Computed values

r2SCAN+D3(BJ)+SOC predicts that Zn$_{3}$PdAg (C2/c, monoclinic) (external pressure of 5 GPa) has a volume of 14 Å³/atom. GGA-PBEsol gives A15 Ta$_{3}$Au (Pm$\bar{3}$n, cubic) a volume of 17 Å³/atom. In experiments on it, the volume is 17.78 Å³/atom (diffraction). r²SCAN predicts that Pb6SSe5 (C2/m) (+0.5% biaxial strain in the (100) plane) has a volume of 29 Å³/atom. GGA-PBEsol predicts that Sc4AsP2Te (Cmmm) has a volume of 20 Å³/atom. GGA-PBEsol gives ScSi$_{2}$ (Cmcm, orthorhombic) a volume of 16 Å³/atom. When ScSi2 (P6/mmm) is measured, the volume is 15.02 Å³/atom (diffraction). revTPSS predicts that Cd$_{4}$SSe$_{3}$ (Pm, monoclinic) (biaxially strained by -1.6% in the (001) plane) has a volume of 28 Å³/atom. optB88-vdW gives GeSb$_{3}$ (R$\bar{3}$m, rhombohedral) a volume of 31 Å³/atom. GGA-PBEsol gives AlGa$_{2}$P$_{2}$Sb (Cm, monoclinic) (biaxially strained by -1% in the (100) plane) a volume of 22 Å³/atom. GGA-PBEsol gives Na$_{3}$Nb$_{2}$BiO$_{9}$ (P$\bar{3}$m1, trigonal) a volume of 13 Å³/atom. MACE-MPA-0 (machine-learned potential) predicts that Zr$_{6}$BSi$_{2}$ (P$\bar{6}$2m, hexagonal) has a volume of 18 Å³/atom. PBEsol+D3(BJ) predicts that Ba$_{3}$STe$_{2}$ (I4/mmm, tetragonal) has a volume of 37 Å³/atom. r²SCAN gives LaAlSeS (Pm, monoclinic) (biaxially strained by +1.6% in the (001) plane) a volume of 24 Å³/atom.